Simulation summary

Formula	Symmetry	System	Functional	Remark	Result	lab value
YHf<sub>2</sub>Co<sub>3</sub>	P4/mmm	-	DFT (PBEsol)	doubtful	density of states within about 0.2 eV of the Fermi energy 0.817 states/eV per atom; largest atomic spin magnetic moment 0.682 Bohr magnetons; magnetocrystalline anisotropy per atom (positive favours an easy axis over an easy plane) -0.033 meV per atom; orbital part of the moment on the most strongly magnetic element 0.039 Bohr magnetons	-
Nb<sub>2</sub>N	P4<sub>2</sub>/mnm	-	MACE-MPA-0 (machine-learned potential)	-	V/N 13.8 Å^3/atom	-
Ni4Sn	R-3m	-	HSE06 hybrid DFT	-	net magnetization 0.59 μB per atom	-
SrY<sub>2</sub>Cl<sub>8</sub>	P4/mmm	-	mBEEF	-	calculated band gap E<sub>g</sub> 4.00 eV	-
SnPdTe3Se	P3m1	+1.5% biaxial strain in the (0001) plane, other dimensions held	DFT (PBEsol)	-	calculated band gap E<sub>g</sub> 0.00 eV	-
UPt<sub>2</sub>Sn	P6<sub>3</sub>/mmc	+1.6% biaxial strain in the (0001) plane	PET-OMat-S (machine-learned potential)	doubtful: it relaxed to a cell whose proportions differ from the given one's by over 8%	V/N 22.7 Å^3/atom	-
CoI<sub>3</sub>	C2/m	-	r2SCAN+rVV10	-	G<sub>VRH</sub> 13.10 GPa; Hill-averaged Young's modulus 32.57 GPa; VRH Poisson's ratio 0.243	-
Mo<sub>3</sub>W<sub>3</sub>Si<sub>2</sub>	R32	+1% biaxial strain in the (0001) plane	vdW-DF3-opt2	-	density of states within about 0.2 eV of the Fermi energy 0.469 states/eV per atom	-
Mn<sub>2</sub>Ga<sub>5</sub>	P4/mbm	at 3 GPa	DFT-LDA	-	net magnetization 0.52 μB per atom	Mn2Ga5 (P4/mbm) at ambient pressure: saturation moment per atom 0.3871 μB (magnetisation measurement)
LaAlO	P4/nmm	-	r2SCAN meta-GGA	without LO-TO splitting	highest-frequency Γ mode without LO–TO splitting 453 cm^-1	-
Zr5Al2C3	R-3m	-	HSE06 hybrid DFT	-	calculated band gap E<sub>g</sub> 0.00 eV	-
B2 CsBr	-	-	HSE06 hybrid DFT	-	CBM effective mass 0.32 mₑ	-